Relaxed structures from a DFT study of Re on Ti's site in TiO2 (P42/mnm)

They can include metastable forms and reference structures, such as a clean host or a free molecule. Learned potentials proposed many of the starting structures, and made any amorphous part.

A periodic cell (O128ReTi63, charge +1, atomic moments summing to 2 μB), relaxed in r2SCAN:
192
Lattice="-9.1927 -9.1927 0 9.1927 -9.1927 0 0 -9.1927 11.8124" pbc="T T T"
O -1.4 -15.19 -0.001
Ti -0.002 -13.793 -0.001
O -3.201 -12.393 0
O 1.4 -12.393 0.001
O -5.997 -10.592 0.002
O -1.399 -10.591 0.001
O 3.2 -10.593 0
Ti -4.593 -9.192 0.001
Ti 0 -9.193 0
O -7.818 -7.818 0.001
O -3.2 -7.793 0
O 1.398 -7.794 -0.001
O -6.001 -6.002 0.001
O -1.4 -5.992 -0.001
O 3.2 -5.993 0
Ti -4.596 -4.596 0
Ti 0.001 -4.593 0.001
Ti 4.596 -4.596 0
O 1.4 -3.196 0.001
Re 0 0 0
O -0.896 -17.49 1.459
Ti -2.333 -16.053 1.475
Ti 2.327 -16.063 1.506
O -3.699 -14.687 1.478
O 0.902 -14.696 1.473
O -5.49 -12.895 1.478
O -0.901 -12.893 1.477
O 3.7 -12.891 1.477
Ti -6.875 -11.503 1.482
Ti -2.296 -11.492 1.474
Ti 2.298 -11.492 1.475
Ti 6.87 -11.514 1.51
O -8.272 -10.116 1.516
O -3.697 -10.094 1.477
O 0.901 -10.093 1.474
O 5.503 -10.094 1.471
O -5.502 -8.295 1.477
O -0.901 -8.291 1.473
O 3.7 -8.292 1.477
Ti -2.297 -6.892 1.476
Ti 2.297 -6.895 1.472
O -3.698 -5.493 1.475
O 0.9 -5.495 1.476
O -0.899 -3.69 1.476
O 7.79 -10.581 2.949
Ti -0.002 -9.19 2.937
O 1.399 -7.794 2.95
Ti 0.027 -18.404 3.011
O -3.189 -16.993 2.951
O 1.389 -16.984 2.95
O -1.393 -15.198 2.95
O 3.202 -15.192 2.96
Ti -4.602 -13.785 2.968
Ti 0.002 -13.79 2.953
Ti 4.599 -13.791 2.952
O -7.787 -12.398 2.964
O -3.201 -12.393 2.951
O 1.4 -12.393 2.951
O 5.999 -12.393 2.96
O -5.987 -10.598 2.964
O -1.398 -10.592 2.951
O 3.201 -10.593 2.951
Ti -4.594 -9.196 2.955
Ti 4.596 -9.193 2.954
O -3.201 -7.791 2.951
O -1.4 -5.991 2.951
O 3.2 -5.993 2.951
Ti 0.006 -4.594 2.953
O 0.903 -19.288 4.445
O -0.895 -17.491 4.441
O 3.691 -17.488 4.43
Ti -2.295 -16.091 4.431
O -3.694 -14.692 4.429
O 0.902 -14.691 4.431
O 5.493 -14.685 4.429
O -5.492 -12.894 4.436
O -0.903 -12.893 4.427
O 3.697 -12.888 4.424
O 8.295 -12.883 4.43
Ti -6.882 -11.505 4.437
Ti -2.302 -11.495 4.418
Ti 2.299 -11.492 4.427
O -3.694 -10.092 4.431
O 0.9 -10.092 4.419
O 5.498 -10.094 4.43
O -0.9 -8.292 4.421
O 3.699 -8.291 4.427
Ti -2.3 -6.892 4.425
Ti 2.301 -6.89 4.418
O 0.899 -5.499 4.43
Ti 2.29 -16.096 4.452
Ti 6.907 -11.48 4.451
O -1.398 -19.781 5.915
Ti -0.007 -18.381 5.94
O -3.196 -16.989 5.908
O 1.395 -16.988 5.914
O 5.991 -16.984 5.901
O -5.994 -15.19 5.906
O -1.397 -15.19 5.909
O 3.196 -15.186 5.906
O 7.791 -15.184 5.902
Ti -4.591 -13.798 5.916
Ti 0 -13.789 5.906
Ti 4.59 -13.78 5.897
O -7.792 -12.394 5.91
O -3.197 -12.392 5.906
O 1.396 -12.388 5.903
O 5.994 -12.388 5.906
O -5.992 -10.594 5.911
O -1.396 -10.59 5.899
O 3.196 -10.59 5.904
Ti -4.596 -9.193 5.906
Ti 0.006 -9.197 5.873
Ti 4.596 -9.193 5.906
O 1.397 -7.797 5.898
Ti 0 -4.596 5.906
O -0.9 -22.079 7.382
Ti -2.301 -20.688 7.395
Ti 2.3 -20.686 7.387
O -3.7 -19.287 7.386
O 0.9 -19.286 7.391
O -5.498 -17.484 7.382
O -0.901 -17.486 7.393
O 3.694 -17.486 7.382
Ti -6.907 -16.098 7.361
Ti -2.3 -16.086 7.385
Ti 2.301 -16.084 7.394
Ti 6.882 -16.074 7.375
O -8.296 -14.695 7.382
O -3.697 -14.69 7.388
O 0.902 -14.685 7.386
O 5.491 -14.684 7.376
O -5.494 -12.893 7.383
O -0.902 -12.887 7.382
O 3.694 -12.886 7.383
Ti -2.29 -11.481 7.36
Ti 2.295 -11.487 7.381
O -3.691 -10.09 7.382
O 0.895 -10.087 7.371
O -0.903 -8.29 7.367
O 5.986 -16.98 8.848
O 7.786 -15.18 8.849
Ti 4.602 -13.793 8.845
Ti -0.027 -9.173 8.802
Ti -0.006 -22.984 8.859
O -3.2 -21.585 8.862
O 1.4 -21.587 8.861
O -1.399 -19.784 8.863
O 3.201 -19.787 8.861
Ti -4.596 -18.385 8.858
Ti 0.001 -18.389 8.875
Ti 4.594 -18.382 8.857
O -7.79 -16.997 8.863
O -3.201 -16.985 8.861
O 1.398 -16.986 8.862
O -6 -15.185 8.853
O -1.4 -15.185 8.861
O 3.201 -15.185 8.861
Ti -4.599 -13.787 8.86
Ti -0.002 -13.788 8.859
O -3.202 -12.386 8.853
O 1.392 -12.38 8.862
O -1.389 -10.594 8.862
O 3.189 -10.585 8.862
O 0.898 -23.888 10.336
O -0.901 -22.083 10.337
O 3.698 -22.085 10.337
Ti -2.297 -20.683 10.34
Ti 2.296 -20.686 10.336
O -3.7 -19.286 10.336
O 0.9 -19.287 10.339
O 5.502 -19.283 10.335
O -5.503 -17.484 10.341
O -0.901 -17.485 10.339
O 3.697 -17.485 10.335
O 8.271 -17.462 10.296
Ti -6.87 -16.064 10.303
Ti -2.298 -16.087 10.338
Ti 2.296 -16.086 10.338
Ti 6.875 -16.075 10.33
O -3.7 -14.687 10.335
O 0.901 -14.685 10.335
O 5.49 -14.683 10.334
O -0.902 -12.882 10.34
O 3.699 -12.891 10.335
Ti -2.327 -11.515 10.306
Ti 2.333 -11.526 10.337
O 0.896 -10.088 10.354
Ti 4.593 -18.386 11.811
O 5.997 -16.986 11.811
O -3.192 -12.383 11.811
O -1.375 -10.568 11.811

A periodic cell (O128ReTi63, charge -1, atomic moments summing to 1.9 μB), relaxed in r2SCAN with forces of up to 0.13 eV/Å left:
192
Lattice="-9.1927 -9.1927 0 9.1927 -9.1927 0 0 -9.1927 11.8124" pbc="T T T"
O -1.415 -15.166 -0.001
Ti -0.007 -13.792 0
O -3.197 -12.389 -0.001
O 1.397 -12.391 -0.001
O -5.972 -10.607 -0.001
O -1.398 -10.591 0
O 3.198 -10.59 -0.001
Ti 0 -9.193 -0.001
Ti 4.594 -9.191 0
Re 9.19 -9.191 -0.001
O -7.789 -7.79 -0.001
O -3.198 -7.796 0
O 1.398 -7.795 -0.001
O 5.971 -7.779 0
O -5.993 -5.994 0.001
O -1.397 -5.995 0
O 3.197 -5.997 0
Ti -4.596 -4.597 -0.001
Ti 4.596 -4.597 -0.001
O 1.415 -3.22 0
O -1.403 -1.404 0
O -0.958 -17.427 1.501
Ti -2.324 -16.063 1.475
Ti 2.31 -16.078 1.486
O -3.706 -14.68 1.482
O 0.896 -14.689 1.475
O -5.486 -12.9 1.482
O -0.9 -12.885 1.478
O 3.696 -12.889 1.475
Ti -6.864 -11.514 1.475
Ti -2.297 -11.491 1.477
Ti 2.293 -11.488 1.476
Ti 6.878 -11.51 1.485
O -8.233 -10.152 1.5
O -3.691 -10.093 1.477
O 0.899 -10.092 1.478
O 5.494 -10.09 1.475
O -5.495 -8.297 1.475
O -0.899 -8.294 1.478
O 3.691 -8.294 1.477
Ti -2.292 -6.896 1.478
Ti 2.296 -6.896 1.477
O -3.696 -5.497 1.475
O 0.9 -5.501 1.477
O -0.896 -3.699 1.475
Ti -0.002 -18.389 2.864
O 1.399 -16.988 2.939
O 7.794 -10.592 2.937
O -3.217 -16.976 2.963
O -1.41 -15.169 2.963
O 3.199 -15.187 2.957
Ti -4.597 -13.791 2.965
Ti -0.005 -13.793 2.953
Ti 4.594 -13.791 2.959
O -7.782 -12.409 2.962
O -3.197 -12.389 2.956
O 1.397 -12.392 2.951
O 5.994 -12.392 2.957
O -5.975 -10.603 2.963
O -1.399 -10.593 2.955
O 3.199 -10.591 2.952
Ti -4.596 -9.196 2.953
Ti -0.001 -9.194 2.977
Ti 4.599 -9.189 2.953
O -3.199 -7.795 2.952
O 1.398 -7.795 2.954
O -1.397 -5.994 2.953
O 3.196 -5.998 2.957
Ti 0.007 -4.593 2.952
O 0.906 -19.29 4.427
O -0.904 -17.481 4.427
O 3.693 -17.489 4.427
Ti -2.284 -16.101 4.429
Ti 2.29 -16.096 4.431
O -3.698 -14.689 4.44
O 0.897 -14.693 4.428
O 5.497 -14.69 4.425
O -5.495 -12.891 4.44
O -0.898 -12.885 4.432
O 3.696 -12.888 4.425
O 8.296 -12.886 4.427
Ti -6.908 -11.479 4.427
Ti -2.299 -11.493 4.431
Ti 2.293 -11.485 4.429
Ti 6.904 -11.482 4.431
O -3.691 -10.091 4.432
O 0.9 -10.094 4.434
O 5.5 -10.09 4.427
O -0.901 -8.293 4.434
O 3.691 -8.296 4.432
Ti -2.293 -6.9 4.431
Ti 2.298 -6.896 4.431
O 0.897 -5.502 4.432
O -1.398 -19.784 5.902
Ti 0.002 -18.384 5.855
O -3.202 -16.986 5.909
O 1.398 -16.987 5.902
O 5.989 -16.986 5.902
O -5.999 -15.191 5.912
O -1.399 -15.183 5.91
O 3.195 -15.191 5.899
O 7.793 -15.183 5.903
Ti -4.597 -13.79 5.902
Ti 0 -13.789 5.906
Ti 4.597 -13.788 5.909
O -7.793 -12.396 5.909
O -3.195 -12.388 5.912
O 1.399 -12.395 5.902
O 5.999 -12.387 5.9
O -5.989 -10.593 5.909
O -1.399 -10.591 5.909
O 3.202 -10.592 5.902
Ti -4.596 -9.193 5.906
Ti 4.596 -9.193 5.906
O 1.398 -7.795 5.909
Ti 0 -4.597 5.906
Ti -0.002 -9.194 5.956
O -0.897 -22.077 7.379
Ti -2.298 -20.683 7.381
Ti 2.293 -20.678 7.381
O -3.691 -19.282 7.379
O 0.901 -19.286 7.377
O -5.5 -17.489 7.384
O -0.9 -17.485 7.378
O 3.691 -17.488 7.379
Ti -6.904 -16.097 7.381
Ti -2.293 -16.093 7.383
Ti 2.299 -16.085 7.38
Ti 6.908 -16.1 7.384
O -8.296 -14.693 7.384
O -3.696 -14.69 7.387
O 0.898 -14.694 7.379
O 5.495 -14.688 7.372
O -5.497 -12.889 7.387
O -0.897 -12.886 7.384
O 3.698 -12.89 7.372
Ti -2.29 -11.482 7.38
Ti 2.284 -11.478 7.383
O -3.693 -10.089 7.384
O 0.903 -10.097 7.385
O -0.905 -8.289 7.384
Ti 0.001 -18.385 8.834
O 5.975 -16.975 8.848
O 7.782 -15.169 8.849
Ti 4.597 -13.788 8.847
O 1.41 -12.409 8.848
O 3.217 -10.603 8.848
Ti -0.007 -22.985 8.859
O -3.196 -21.581 8.855
O 1.397 -21.584 8.859
O -1.398 -19.784 8.857
O 3.199 -19.784 8.859
Ti -4.599 -18.39 8.859
Ti 4.596 -18.382 8.858
O -7.794 -16.986 8.874
O -3.199 -16.988 8.86
O 1.399 -16.986 8.857
O -5.994 -15.187 8.854
O -1.397 -15.186 8.86
O 3.197 -15.189 8.855
Ti -4.594 -13.787 8.853
Ti 0.005 -13.786 8.859
O -3.199 -12.391 8.854
O -1.399 -10.591 8.873
Ti 0.001 -9.189 8.946
O 0.896 -23.88 10.337
O -0.9 -22.077 10.335
O 3.696 -22.082 10.336
Ti -2.296 -20.682 10.334
Ti 2.292 -20.682 10.334
O -3.691 -19.285 10.334
O 0.899 -19.284 10.333
O 5.494 -19.281 10.336
O -5.494 -17.488 10.337
O -0.899 -17.486 10.333
O 3.691 -17.486 10.334
O 8.233 -17.427 10.31
Ti -6.879 -16.069 10.327
Ti -2.293 -16.09 10.335
Ti 2.297 -16.088 10.334
Ti 6.865 -16.065 10.336
O -3.696 -14.69 10.336
O 0.9 -14.693 10.334
O 5.486 -14.679 10.329
O -0.896 -12.89 10.336
O 3.707 -12.899 10.329
Ti -2.31 -11.5 10.326
Ti 2.324 -11.517 10.336
O 0.959 -10.151 10.311
Ti -4.594 -18.388 11.811
Ti 0.007 -13.787 11.811
O -3.2 -12.392 11.81

A periodic cell (O128ReTi63, charge -3), relaxed in r2SCAN with forces of up to 0.14 eV/Å left:
192
Lattice="-9.1927 -9.1927 0 9.1927 -9.1927 0 0 -9.1927 11.8124" pbc="T T T"
O 3.203 -15.178 0.032
O -3.197 -12.388 0.003
O 1.393 -12.393 0.003
O 3.19 -10.59 -0.001
O 7.798 -10.591 0.016
Ti 4.59 -9.184 0.005
O -3.201 -7.8 0.004
O 1.393 -7.799 -0.001
O -1.4 -6.002 0
O 3.19 -6.002 0
Ti -4.603 -4.603 0
Ti 0.007 -4.598 0.003
Re -0.001 -18.382 0.079
O -1.006 -17.386 1.486
Ti 2.252 -16.139 1.485
Ti -2.344 -16.046 1.484
O -3.72 -14.672 1.483
O 0.87 -14.711 1.471
O -5.48 -12.912 1.481
O -0.9 -12.881 1.481
O 3.696 -12.882 1.48
Ti -6.86 -11.538 1.489
Ti -2.295 -11.489 1.484
Ti 2.293 -11.491 1.479
Ti 6.861 -11.526 1.479
O -8.196 -10.199 1.489
O -3.689 -10.092 1.482
O 0.894 -10.095 1.479
O 5.481 -10.087 1.473
O -5.519 -8.323 1.47
O -0.903 -8.297 1.48
O 3.68 -8.297 1.482
Ti -2.299 -6.9 1.478
Ti 2.292 -6.898 1.486
O -3.692 -5.496 1.479
O 0.895 -5.512 1.482
O -0.895 -3.709 1.474
Ti -0.016 -18.398 2.785
O 3.194 -15.194 2.937
O 7.786 -10.597 2.923
O -3.234 -16.97 2.973
O 1.387 -16.996 2.967
O -1.421 -15.158 2.976
Ti -4.602 -13.793 2.968
Ti -0.01 -13.798 2.953
Ti 4.578 -13.806 2.956
O -7.777 -12.428 2.975
O -3.196 -12.387 2.957
O 1.393 -12.397 2.95
O 5.986 -12.398 2.966
O -5.966 -10.614 2.977
O -1.399 -10.592 2.959
O 3.19 -10.592 2.956
Ti -4.604 -9.206 2.956
Ti -0.002 -9.194 2.979
Ti 4.599 -9.188 2.957
O -3.208 -7.798 2.95
O 1.392 -7.8 2.957
O -1.402 -6.001 2.956
O 3.191 -6.002 2.96
Ti 0.002 -4.597 2.958
O 0.903 -19.302 4.418
O -0.917 -17.481 4.417
O 3.694 -17.487 4.428
Ti -2.282 -16.111 4.432
Ti 2.301 -16.085 4.42
O -3.701 -14.689 4.442
O 0.897 -14.689 4.428
O 5.49 -14.698 4.432
O -5.498 -12.892 4.443
O -0.899 -12.886 4.435
O 3.686 -12.893 4.432
O 8.294 -12.889 4.428
Ti -6.921 -11.471 4.433
Ti -2.304 -11.499 4.447
Ti 2.292 -11.49 4.434
Ti 6.902 -11.482 4.417
O -3.692 -10.09 4.435
O 0.895 -10.098 4.439
O 5.494 -10.092 4.428
O -0.907 -8.296 4.439
O 3.684 -8.302 4.437
Ti -2.299 -6.902 4.433
O 0.89 -5.509 4.438
Ti 2.297 -6.896 4.452
Ti -0.003 -18.385 5.814
O -1.402 -19.785 5.899
Ti 4.594 -18.388 5.91
O -3.206 -16.989 5.914
O 1.395 -16.991 5.895
O 5.987 -16.992 5.906
O -6.001 -15.192 5.911
O -1.398 -15.185 5.913
O 3.191 -15.191 5.905
O 7.787 -15.187 5.903
Ti -4.602 -13.791 5.899
Ti -0.004 -13.792 5.909
Ti 4.597 -13.787 5.912
O -7.796 -12.4 5.915
O -3.195 -12.387 5.916
O 1.39 -12.395 5.906
O 5.994 -12.39 5.897
O -5.992 -10.591 5.912
O -1.398 -10.59 5.913
O 3.194 -10.594 5.904
Ti 4.592 -9.196 5.909
O 1.395 -7.801 5.913
Ti -0.003 -4.6 5.909
Ti -0.001 -9.193 5.962
O -0.903 -22.078 7.379
Ti -2.301 -20.684 7.372
Ti 2.288 -20.679 7.384
O -3.694 -19.287 7.379
O 0.899 -19.286 7.369
O -5.499 -17.493 7.385
O -0.902 -17.486 7.369
O 3.686 -17.491 7.38
Ti -6.907 -16.1 7.412
Ti -2.296 -16.095 7.384
Ti 2.286 -16.093 7.371
Ti 6.903 -16.1 7.391
O -8.302 -14.694 7.386
O -3.693 -14.69 7.383
O 0.895 -14.696 7.38
O 5.494 -14.691 7.375
O -5.498 -12.884 7.383
O -0.899 -12.89 7.386
O 3.694 -12.89 7.375
Ti -2.285 -11.478 7.402
Ti 2.283 -11.484 7.393
O -3.697 -10.091 7.387
O 0.898 -10.095 7.399
O -0.905 -8.293 7.397
Ti -0.003 -18.388 8.816
O 5.973 -16.98 8.846
O -5.986 -15.18 8.837
O 7.784 -15.176 8.848
Ti -4.589 -13.781 8.849
O 1.401 -12.409 8.847
O 3.206 -10.598 8.849
Ti -0.01 -22.993 8.858
O -3.198 -21.583 8.854
O 1.393 -21.583 8.859
O -1.4 -19.785 8.855
O 3.196 -19.784 8.863
Ti -4.61 -18.392 8.86
Ti 4.595 -18.381 8.861
O -7.796 -16.989 8.878
O -3.198 -16.992 8.859
O 1.392 -16.99 8.855
O -1.4 -15.188 8.863
O 3.19 -15.195 8.852
Ti 0.001 -13.782 8.863
Ti 4.591 -13.794 8.859
O -3.197 -12.389 8.856
O -1.396 -10.588 8.877
Ti 0.02 -9.171 8.964
O 0.896 -23.864 10.338
O -0.905 -22.075 10.332
O 3.689 -22.083 10.335
Ti -2.302 -20.687 10.331
Ti 2.29 -20.685 10.335
O -3.691 -19.29 10.331
O 0.894 -19.287 10.33
O 5.49 -19.275 10.342
O -5.48 -17.489 10.341
O -0.902 -17.49 10.33
O 3.682 -17.488 10.331
O 8.235 -17.445 10.343
Ti -2.299 -16.093 10.335
Ti 2.294 -16.088 10.333
Ti 6.88 -16.086 10.348
O -3.699 -14.696 10.335
O 0.895 -14.703 10.33
O 5.482 -14.681 10.326
O -0.889 -12.894 10.343
O 3.701 -12.902 10.326
Ti -2.302 -11.485 10.343
O 0.937 -10.149 10.348
Ti -6.847 -16.039 10.364
Ti 2.304 -11.501 10.352
O -7.801 -16.985 11.736
O -1.428 -24.345 11.805
Ti -0.016 -22.987 11.81
O -5.961 -19.813 11.806
O -1.4 -19.784 11.811
Ti -4.599 -18.403 11.809
Ti -0.003 -18.387 11.806
O 5.95 -16.963 11.81
Ti 4.594 -13.789 11.806
O -3.204 -12.395 11.803
O 1.42 -12.432 11.809

A periodic cell (O128ReTi63, atomic moments summing to 2.9 μB), relaxed in r2SCAN:
192
Lattice="-9.1927 -9.1927 0 9.1927 -9.1927 0 0 -9.1927 11.8124" pbc="T T T"
O -1.394 -15.192 -0.001
Ti -0.001 -13.793 0.001
O -3.197 -12.392 0
O 1.398 -12.391 0
O -5.999 -10.588 0
O -1.398 -10.591 0
O 3.199 -10.592 0
Ti 0 -9.193 0
Ti 4.594 -9.194 0.001
O -7.789 -7.788 -0.001
O -3.199 -7.793 0
O 1.398 -7.794 -0.001
O 5.999 -7.797 -0.001
O -5.995 -5.994 0.001
O -1.398 -5.994 -0.001
O 3.197 -5.994 0
Ti -4.596 -4.596 0
Ti 0.001 -4.592 -0.001
Ti 4.596 -4.596 0
O -3.198 -3.198 -0.001
O 1.394 -3.193 0.001
O -1.404 -1.405 0.001
Re 0 0 0
O -0.919 -17.466 1.517
Ti -2.309 -16.077 1.477
Ti 2.309 -16.081 1.489
O -3.7 -14.685 1.478
O 0.899 -14.689 1.478
O -5.493 -12.892 1.478
O -0.902 -12.89 1.476
O 3.697 -12.889 1.477
Ti -6.883 -11.499 1.48
Ti -2.297 -11.491 1.476
Ti 2.298 -11.492 1.476
Ti 6.879 -11.506 1.487
O -8.274 -10.111 1.518
O -3.697 -10.094 1.475
O 0.901 -10.092 1.474
O 5.497 -10.093 1.477
O -5.497 -8.294 1.477
O -0.9 -8.292 1.475
O 3.697 -8.291 1.475
Ti -2.297 -6.892 1.476
Ti 2.297 -6.894 1.475
O -3.695 -5.494 1.477
O 0.902 -5.494 1.476
O -0.9 -3.698 1.478
Ti 0.001 -9.192 2.947
Ti -0.004 -18.388 2.985
O -3.204 -16.981 2.96
O 1.399 -16.986 2.952
O -1.403 -15.181 2.962
O 3.199 -15.187 2.961
Ti -4.597 -13.788 2.955
Ti -0.002 -13.791 2.953
Ti 4.595 -13.791 2.953
O -7.789 -12.397 2.963
O -3.198 -12.391 2.952
O 1.398 -12.391 2.953
O 5.993 -12.392 2.96
O -5.989 -10.597 2.962
O -1.398 -10.591 2.951
O 3.199 -10.591 2.952
O 7.793 -10.593 2.952
Ti -4.597 -9.195 2.954
Ti 4.598 -9.191 2.954
O -3.199 -7.794 2.951
O 1.398 -7.793 2.951
O -1.398 -5.995 2.953
O 3.198 -5.994 2.952
Ti 0.002 -4.594 2.953
O 0.899 -19.287 4.442
O -0.902 -17.485 4.442
O 3.695 -17.487 4.43
Ti -2.302 -16.082 4.433
Ti 2.294 -16.092 4.437
O -3.698 -14.687 4.433
O 0.899 -14.691 4.43
O 5.496 -14.689 4.428
O -5.496 -12.89 4.433
O -0.899 -12.887 4.431
O 3.696 -12.89 4.429
O 8.294 -12.887 4.43
Ti -6.891 -11.494 4.435
Ti -2.298 -11.492 4.427
Ti 2.3 -11.491 4.428
Ti 6.899 -11.487 4.435
O -3.694 -10.091 4.43
O 0.901 -10.092 4.424
O 5.498 -10.091 4.43
O -0.9 -8.293 4.424
O 3.694 -8.294 4.43
Ti -2.299 -6.894 4.427
Ti 2.299 -6.893 4.427
O 0.899 -5.498 4.431
O -1.398 -19.783 5.91
Ti -0.001 -18.386 5.918
O -3.2 -16.986 5.909
O 1.397 -16.988 5.911
O -5.995 -15.187 5.906
O -1.399 -15.186 5.91
O 3.198 -15.188 5.907
Ti -4.597 -13.789 5.909
Ti 0 -13.789 5.906
Ti 4.597 -13.789 5.904
O -7.794 -12.392 5.91
O -3.198 -12.389 5.906
O 1.399 -12.392 5.903
O 5.995 -12.39 5.906
O -5.993 -10.592 5.91
O -1.397 -10.59 5.902
O 3.2 -10.592 5.904
Ti -4.596 -9.193 5.906
Ti 0.001 -9.192 5.894
Ti 4.596 -9.193 5.906
O -3.2 -7.794 5.902
O 1.398 -7.795 5.902
O -1.399 -5.993 5.902
Ti 0 -4.596 5.906
O -0.899 -22.08 7.382
Ti -2.299 -20.685 7.385
Ti 2.3 -20.684 7.386
O -3.694 -19.284 7.383
O 0.9 -19.285 7.388
O -5.499 -17.487 7.382
O -0.901 -17.486 7.388
O 3.694 -17.487 7.383
Ti -6.899 -16.091 7.377
Ti -2.3 -16.086 7.384
Ti 2.298 -16.086 7.385
Ti 6.891 -16.084 7.377
O -8.294 -14.691 7.382
O -3.696 -14.688 7.384
O 0.899 -14.691 7.382
O 5.496 -14.687 7.379
O -5.496 -12.889 7.384
O -0.899 -12.887 7.382
O 3.698 -12.891 7.379
Ti -2.294 -11.486 7.375
Ti 2.302 -11.495 7.379
O -3.695 -10.09 7.382
O 0.902 -10.093 7.371
O -0.899 -8.291 7.37
O 7.789 -15.181 8.85
Ti 0.005 -9.19 8.828
Ti -0.002 -22.983 8.859
O -3.198 -21.584 8.86
O 1.398 -21.583 8.86
O -1.398 -19.785 8.861
O 3.199 -19.784 8.862
Ti -4.598 -18.387 8.859
Ti -0.001 -18.386 8.865
Ti 4.597 -18.383 8.859
O -7.793 -16.985 8.86
O -3.199 -16.987 8.86
O 1.398 -16.987 8.861
O 5.989 -16.981 8.85
O -5.993 -15.186 8.852
O -1.398 -15.187 8.86
O 3.198 -15.187 8.86
Ti -4.595 -13.787 8.859
Ti 0.002 -13.787 8.859
Ti 4.597 -13.789 8.857
O -3.199 -12.391 8.851
O 1.403 -12.397 8.85
O -1.399 -10.592 8.86
O 3.204 -10.597 8.852
O 0.9 -23.88 10.335
O -0.902 -22.083 10.337
O 3.695 -22.083 10.336
Ti -2.297 -20.684 10.337
Ti 2.297 -20.686 10.337
O -3.697 -19.287 10.337
O 0.9 -19.285 10.338
O 5.497 -19.284 10.336
O -5.497 -17.485 10.335
O -0.901 -17.485 10.338
O 3.697 -17.484 10.338
O 8.274 -17.467 10.294
Ti -6.879 -16.072 10.326
Ti -2.298 -16.085 10.336
Ti 2.297 -16.087 10.336
Ti 6.883 -16.079 10.332
O -3.697 -14.688 10.335
O 0.902 -14.687 10.336
O 5.493 -14.685 10.335
O -0.899 -12.889 10.334
O 3.7 -12.893 10.335
Ti -2.309 -11.497 10.323
Ti 2.309 -11.501 10.335
O 0.919 -10.111 10.295
Ti -4.594 -18.384 11.811
